Crystal  Symmetry  System  Theory  Remark  Result  experiment
CdGaAlSe3Te  P1  -  PBEsol  -  effective mass of electrons 0.15 m0  -
ZnLiCa2Ba2  Amm2, no. 38  -  HSE06  -  calculated energy band gap 0.0 eV  -
C4H8N10O8  P-1  +1.5% biaxial strain in the (001) plane  r²SCAN+D3(BJ)  -  lattice constant a 5.845 angstrom; cell parameter along the b axis 7.402 angstrom; unit cell dimension c 8.039 angstrom; density 1.874 g/cm³; mean nearest-neighbor separation 1.198 angstrom; d_min(H–first shell) 1.020 angstrom  C4H8N10O8 (P-1): a = 5.769, b = 7.321, c = 8.406 Å (single crystal, 296 K, single-crystal X-ray diffraction, on the paper's own axes)
Ga2HgRhSr  P4/mmm, no. 123  -  vdW-DF3-opt2  -  atomic volume 24 Å^3/atom  -
Y3Tl  Pm-3m  +0.75% biaxial strain in the (111) plane  HSE06  -  atomic volume 29 Å^3/atom  -
MnCs2F2Br4  I4/mmm, no. 139  -  GAM  -  magnetization M 0.3 μ_B/atom  -
Mo2Ti2WC5  R3m, no. 160  -3.6% biaxial strain in the (0001) plane  PET-OMat-S (machine-learned potential)  -  atomic volume 10 Å^3/atom  -
Bi4SrBaO12  C2/m, no. 12  +1.6% biaxial strain in the (001) plane, other dimensions held  mBJ  doubtful  directionally averaged hole effective mass (harmonic mean) 6.707 m0  -
Pb2FeTaO6  P4/mmm  -2.4% biaxial strain in the (110) plane  r²SCAN+SOC  not the ground state  DOS near EF (about ±0.2 eV) 0.091 states/eV per atom; largest local magnetic moment (spin contribution) 4.073 μB; max. abs. orbital moment on a single atom 0.025 μB  unstrained Pb2FeTaO6 (alloy, R3m): ordered moment 3.08 μB (for Fe, 10 K, neutron powder diffraction)
Pt2ZrSc3  P4/mmm, no. 123  -  MACE-MPA-0 (machine-learned potential)  -  enthalpy of formation -0.8 eV/atom  -
Ti2MgO4  Fd-3m, no. 227  -1.2% biaxial strain in the (111) plane  PET-OMat-S (machine-learned potential)  -  strain-induced change in total energy 2.307 meV/atom; avg. in-plane stress (+ = tension) -2.861 GPa  -
Bi3ScSe2Te4  Imm2, no. 44  -  PBEsol  -  calculated energy band gap 0.0 eV  -
Mn2Sr2CP2  C2/m, no. 12  -  r2SCAN  -  enthalpy of formation -0.6 eV/atom  -
Sn2VHfS8  P3m1, no. 156  +1% biaxial strain in the (0001) plane  LDA  doubtful: the smearing may have much effect on the result  magnetization M 0.1 μ_B/atom  -
NaScAsH  P63mc  -  PBEsol  -  calculated Eg (direct) 1.035 eV  -
Ga5NPAs3  P1, no. 1  Cm order with 42% unlike pairs  HSE06  -  calculated energy band gap 0.7 eV  -
CoNi4Pt5  P4/mmm, no. 123  -  PBEsol  -  DOS near EF (about ±0.2 eV) 1.433 states/eV per atom; spin polarisation near the Fermi level -42.51 %; largest local magnetic moment (spin contribution) 1.867 μB  -
Fe2Co4Si3Ge  Pmm2  +2% uniaxial strain along [001]  PET-OMat-S (machine-learned potential)  -  atomic volume 12 Å^3/atom  -
AuTi3  P4/mmm, no. 123  -  r2SCAN  -  atomic volume 17 Å^3/atom  AuTi3 (Pm-3m): volume 17.83 Å³/atom (diffraction)
Al2In3Sb2As3  Imm2, no. 44  -  PET-MAD-S 1.6+D3(BJ) (machine-learned potential)  -  G_VRH 27.34 GPa; Young's modulus (Voigt–Reuss–Hill average) 70.62 GPa; isotropic Poisson ratio (VRH) 0.291; Vickers hardness HV from an empirical formula 4.128 GPa; polycrystalline longitudinal elastic wave velocity vl 4.259 km/s; polycrystalline transverse sound velocity 2.310 km/s  -
Cr3MoNbC2  Cm, no. 8  -2% uniaxial strain along [001]  r2SCAN  -  calculated energy band gap 0.0 eV  -
C26H17I2NO4  P-1  -  LDA  -  effective mass of electrons 3.24 m0  -
InMgAgTe3  Cm, no. 8  -  MACE-MPA-0 (machine-learned potential)  without LO-TO splitting  top zone-centre optical mode 231 cm⁻¹  -
MnKOSe  P4/nmm, no. 129  -  r2SCAN  not the ground state  magnetization M 1.0 μ_B/atom  -
LiAgCrO4  I-4  +1.2% uniaxial strain along [001]  revTPSS  -  calculated Eg (direct) 1.630 eV  -
Al2Ag5  I4/mmm, no. 139  at 7.5 GPa  HSE06  -  calculated energy band gap 0.0 eV  -
Ge2SeTe  P4/mmm, no. 123  -  HSE06  doubtful: the k-points may have missed a band edge, or a crossing of bands  calculated Eg (direct) 0.152 eV  -
Pt3S2Se2Te2  P3m1, no. 156  -1.5% uniaxial strain along [11-20]  LDA  -  calculated energy band gap 0.0 eV  -
V3Mg2O8  C2/m, no. 12  +1.5% biaxial strain in the (001) plane  PBEsol  -  DOS near EF (about ±0.4 eV) 0.342 states/eV per atom; spin polarisation near the Fermi level 49.31 %; largest local magnetic moment (spin contribution) 0.830 μB; strain-induced change in total energy 2.572 meV/atom; avg. in-plane stress (+ = tension) 3.120 GPa  -
Ir3Se2Te4  C2/m, no. 12  -1.5% uniaxial strain along [100]  PET-OMat-S (machine-learned potential)  -  atomic volume 23 Å^3/atom  -
B6As5Sb  Cm  -  PBEsol  -  directionally averaged hole effective mass (harmonic mean) 0.238 m0  -
MoOBr2  C2/m  at 2 GPa  r²SCAN+rVV10  -  lattice constant a 13.29 angstrom; cell parameter along the b axis 3.756 angstrom; unit cell dimension c 6.772 angstrom; density 5.543 g/cm³; mean nearest-neighbor separation 2.224 angstrom; d_min(O–first shell) 1.878 angstrom  -